Calculated properties

When NbP (space group I41md) is calculated with optB88-vdW, the calculated energy gap is 0.00 eV. Measurements on it find a band gap of 0 eV (a metal, no gap).
We ran LAK on CdMnSe2 (space group C2/m) (+1% equibiaxial strain in (010)) and found that its calculated energy gap is 1.06 eV.
We ran DFT-PBEsol on SrCuOTe (space group Cmcm) and found that its lattice constant a is 3.872 Å, its b is 19.05 Å, its c-axis lattice parameter is 4.833 Å, its density is 5.491 g/cm³ and its mean nearest-neighbor separation is 2.126 Å.
When wurtzite CdSe (space group P63mc) is calculated with revPBE, the mean atomic volume is 30.5 Å3/atom. Measurements on it find a volume of 28.05 Å³/atom (diffraction).
We ran DFT-PBEsol on δ-WN (space group P-6m2) (+1% uniaxial strain along [1-100], other dimensions held) and found that its mean nearest-neighbor separation is 2.189 Å, its shortest center-to-vertex distance in the W coordination polyhedron is 2.189 Å and its d_max from W to its first coordination shell is 2.195 Å.
When BaTeSe (space group Fmmm) (+1% biaxial strain in the (010) plane) is calculated with vdW-DF, the E_strain is 1.855 meV per atom and the average in-plane stress (σxx + σyy)/2 (tensile > 0) is 0.761 GPa.
We ran MACE-MPA-0 (machine-learned potential) on CeLi2P2 (space group P4/nmm) and found that its polycrystalline shear modulus in the Voigt-Reuss-Hill approximation is 29.35 GPa, its Hill-averaged Young's modulus is 73.90 GPa, its elastic constant C11 is 105.5 GPa, its elastic constant C12 is 11.42 GPa, its elastic constant C13 is 33.65 GPa and its elastic constant C33 is 91.91 GPa.
We ran DFT-PBE on MgGeZn2O4 (space group Cm) and found that its mean atomic volume is 12.8 Å3/atom.
We ran PET-OMAD-S (machine-learned potential) on TiNbCN (space group P4/mmm) and found that its wavenumber of the lowest-lying optical phonon at the Brillouin zone centre (negative if imaginary) is 210.6 1/cm.
When HfNiSi (space group F-43m) is calculated with SevenNet-l3i5 (machine-learned potential), the ΔHf is -0.76 eV/atom.
When Sr2ZrSnO6 (space group P4/mmm) is calculated with DFT (r2SCAN) (remark: doubtful: it includes the strain energy of another functional's geometry), the ΔHf is -3.01 eV/atom.
When Fe6PtNi (space group P4/mmm) (uniaxially strained by +0.75% along [110]) is calculated with SCAN, the magnetic moment is 2.28 μB per atom.